DFT results

- cubic GeHfNi in F-43m, #216: PET-OMat-S (machine-learned potential) formation energy from the elements -0.74 eV/atom
- rock-salt AsSc: PBEsol electron-phonon coupling constant λ 0.120, 300 K electron mean free path 27.46 nm
- scheelite-type CaMoO4 in I41/a, #88: PBEsol volumetric mass density 4.329 g/cm³, average nearest-neighbor distance ⟨dNN⟩ 1.887 Å, unit-cell parameter a 5.210 Å, cell length c 11.31 Å, average distance from the Ca site to its 8 nearest neighbors 2.439 Å [measured: density 4.3 g/cm³ (powellite), a = 5.23, c = 11.44 Å]
- trigonal AlCNW in P3m1, #156: PET-OMAD-S (machine-learned potential) V/N 11.7 Å3/atom
- LuNiBC in P4/nmm: PBE D(E) averaged from about 0.2 eV below to about 0.2 eV above EF 0.193 states/eV per atom
- Na2Te in Fm-3m, -2% uniaxial strain along [001]: r2SCAN V/N 31.6 Å3/atom [measured: unstrained Na2Te (Fm-3m): volume 32.60 Å³/atom (diffraction)]
- CaAl2C2 in P-3m1: LDA average electron effective mass 0.38 mₑ
- cubic OZn in F-43m, #216, (001) in-plane biaxial strain of -1.2%: GW (G0W0 from LDA) theoretical band gap 2.15 eV [measured: unstrained OZn (zinc blende, F-43m): band gap 3.27 eV]
- zinc-blende SiGe in F-43m, -1.5% biaxial strain in the (001) plane: PBEsol (remark: doubtful: the gap is so narrow that the bands may be inverted) harmonic mean of the directional hole effective masses 0.150 mₑ
- fluorite-type F2Hg: PBEsol V/N 14.2 Å3/atom [measured: volume 14.17 Å³/atom (diffraction)]
- NaCl-type BrRb, at 4.5 gigapascals: HSE06@PBE theoretical band gap 6.03 eV [measured: BrRb (Fm-3m) at ambient pressure: band gap 7.2 eV]
- Cu3Au-type Cu3Pt, at 4.5 gigapascals: PBE (remark: doubtful) D(E) averaged from about 0.2 eV below to about 0.2 eV above EF 0.445 states/eV per atom, Fermi-surface average of vF 5.319 10⁵ m/s
- hcp Y in P63/mmc, #194: r2SCAN V/N 33.5 Å3/atom [measured: volume 33.01 Å³/atom (diffraction)]
- rhombohedral AgPt in R-3m, #166, fixed PtCu cell: PBEsol electron-phonon resistivity at 300 K 2.0 uOhm cm
- ZrWAlC in P63mc: PBEsol D(E) averaged from about 0.2 eV below to about 0.2 eV above EF 0.454 states/eV per atom, polycrystalline shear modulus in the Voigt-Reuss-Hill approximation 116.5 GPa, Hill-averaged Young's modulus 286.0 GPa, elastic constant C11 312.3 GPa, elastic constant C12 85.53 GPa, elastic constant C13 118.6 GPa
- orthorhombic Mo3Ta in Cmmm, #65: r2SCAN V/N 16.2 Å3/atom